Simulation summary

Within r²SCAN+rVV10, GeSe (Pmmn) is found to have a mean atomic volume of 22.7 Å³ per atom. Experiment gives GeSe (Pnma) a volume of 22.57 Å³/atom (diffraction).

AgMg$_2$AlO$_4$ (I$\bar{4}$2m, #121) was studied in RPA@r²SCAN, where its ΔE$_f$ equals -2.51 eV atom⁻¹.